{"compound": "rhombohedral KCeO₂", "space_group": "R-3m", "method": "DFT (r2SCAN)", "ρ [g cm⁻³]": 4.89, "energy relative to competing phases [meV/atom]": -16, "E_coh per atom [eV atom⁻¹]": 5.50}
{"compound": "trigonal Ba₂NiMoO₆", "space_group": "P-3m1", "method": "r2SCAN+U", "largest atom-resolved magnetic moment [μB]": 1.60, "magnetization [T]": 0.00, "FM stabilisation energy against the most favourable competing order [meV per magnetic atom]": -1, "observed": "Ba2NiMoO6 (Fm-3m): ordered moment 2.04 μB (for Ni, by neutron diffraction, on a powder)"}
{"compound": "Mg4CdZnN4", "space_group": "I212121", "method": "DFT (r2SCAN)", "ρ [g cm⁻³]": 4.35, "energy relative to competing phases [meV/atom]": 93, "E_coh per atom [eV atom⁻¹]": 3.41}
{"compound": "Zn3MnS4", "space_group": "P3m1", "method": "DFT (r2SCAN)", "ρ [g cm⁻³]": 3.93, "energy relative to competing phases [meV/atom]": 10, "E_coh per atom [eV atom⁻¹]": 3.44}
{"compound": "monoclinic Ca₂Zr₃O₈", "space_group": "Pm", "method": "DFT (r2SCAN)", "ΔEf [eV atom⁻¹]": -3.58}
{"compound": "monoclinic Fe₃Sb₂O₁₀", "space_group": "C2", "method": "r2SCAN+U", "net magnetization [Bohr magnetons per atom]": 0.00}
{"compound": "Y2PtSi3", "space_group": "P6/mmm", "method": "DFT (r2SCAN)", "ρ [g cm⁻³]": 6.49, "energy relative to competing phases [meV/atom]": -91, "E_coh per atom [eV atom⁻¹]": 5.74, "total DOS at the Fermi energy [per eV per atom]": 0.36}
{"compound": "triclinic NaLi(HSO₄)₂", "space_group": "P1", "method": "r2SCAN+rVV10", "net magnetization [Bohr magnetons per atom]": 0.00}
{"compound": "tetragonal CrNi₈Ga", "space_group": "P4/m", "method": "r2SCAN+rVV10", "calculated bandgap [eV]": 0.00}
{"compound": "tetragonal MgIn₂Te₄", "space_group": "I-4", "method": "HSEsol", "calculated bandgap [eV]": 2.02}
{"compound": "rhombohedral CsSiCl₃", "space_group": "R3m", "method": "r2SCAN+rVV10", "net magnetization [Bohr magnetons per atom]": 0.00}
{"compound": "tetragonal GeN₂H₂", "space_group": "I-42d", "method": "DFT (r2SCAN)", "calculated bandgap [eV]": 3.66}
{"compound": "orthorhombic Lu₂BeO₄", "space_group": "Pnma", "method": "DFT (r2SCAN)", "ΔEf [eV atom⁻¹]": -3.57}
{"compound": "tetragonal MgMn₂As₂", "space_group": "P4₂/nmc", "method": "DFT (r2SCAN)", "mean atomic volume [A^3/atom]": 21.7}
{"compound": "monoclinic Tl₃CrBrCl₄", "space_group": "C2/c", "method": "r2SCAN+U+rVV10", "calculated bandgap [eV]": 1.86}
{"compound": "orthorhombic NaLiTe", "space_group": "Pnma", "method": "DD-r2SCANH with spin-orbit coupling", "excess of the smallest direct bandgap over the fundamental bandgap at the DD-r2SCANH level [eV]": 0.00}
{"compound": "Ca2CO2F4", "space_group": "Cmc21", "method": "DFT (PBE)", "net magnetization [Bohr magnetons per atom]": 0.00}
{"compound": "rhombohedral Ti₂MnPtSb₂", "space_group": "R3m", "method": "DFT (r2SCAN)", "ΔEf [eV atom⁻¹]": -0.63}
{"compound": "Na4VO4Cl", "space_group": "P4/nmm", "method": "DFT (PBE)", "ΔEf [eV atom⁻¹]": -1.96}
{"compound": "rhombohedral Na₂LiNi₃O₈", "space_group": "R-3m", "method": "r2SCAN+U", "remark": "the magnetic order is undecided", "largest atom-resolved magnetic moment [μB]": 0.16, "magnetization [T]": 0.08, "magnitude of the spin polarization at the Fermi level [%]": 100, "FM stabilisation energy against the most favourable competing order [meV per magnetic atom]": 0.0}
{"compound": "orthorhombic RbAuO₂", "space_group": "Cmcm", "method": "r2SCAN, from the elastic constants", "polycrystalline longitudinal sound velocity [km s⁻¹]": 2.92, "shear-wave speed in the polycrystal [km s⁻¹]": 1.54, "elastic Debye temperature [K]": 154}
{"compound": "YCoO3", "space_group": "Pnma", "method": "DFT (PBE)", "rigidity modulus [GPa]": 93, "elastic modulus (E) [GPa]": 241}
{"compound": "rhombohedral SmMoO₃", "space_group": "R3c", "method": "r2SCAN+U", "mean atomic volume [A^3/atom]": 13.2}
{"compound": "orthorhombic Cs₂TlF₅", "space_group": "Cmcm", "method": "DFT (r2SCAN)", "mean atomic volume [A^3/atom]": 24.7}
{"compound": "tetragonal CaRu₂As₂", "space_group": "I4/mmm", "method": "DFT (PBE)", "net magnetization [Bohr magnetons per atom]": 0.00}
{"compound": "LuHO", "space_group": "P4/nmm", "method": "r2SCAN+rVV10", "mean atomic volume [A^3/atom]": 12.1}
{"compound": "hauerite (MnS2)", "space_group": "Pa-3", "method": "DFT (r2SCAN)", "ρ [g cm⁻³]": 3.56, "energy relative to competing phases [meV/atom]": 64, "E_coh per atom [eV atom⁻¹]": 3.76, "observed": "density 3.46 g/cm³ (hauerite, specific gravity)"}
{"compound": "Na3AlF6", "space_group": "P21/c", "method": "hybrid DFT (HSE06)", "calculated bandgap [eV]": 9.36}
{"compound": "mackinawite (FeS)", "method": "r2SCAN+rVV10", "ρ [g cm⁻³]": 3.97, "E_coh per atom [eV atom⁻¹]": 4.53, "observed": "density 4.3 g/cm³ (mackinawite, natural mineral, minor Ni, calculated from X-ray cell); FeS (NiAs type, P63/mmc): cohesive energy 4.14 eV per atom"}
{"compound": "hexagonal Gd₃AgGa₅", "space_group": "P-62m", "method": "DFT (r2SCAN)", "bulk modulus [GPa]": 76}
{"compound": "monoclinic BaWN₃", "space_group": "P2₁/c", "method": "DFT (r2SCAN)", "ρ [g cm⁻³]": 7.19, "energy relative to competing phases [meV/atom]": 37, "E_coh per atom [eV atom⁻¹]": 5.67}
{"compound": "orthorhombic Th₃Si₄", "space_group": "Immm", "method": "DFT (r2SCAN)", "rigidity modulus [GPa]": 52, "elastic modulus (E) [GPa]": 133}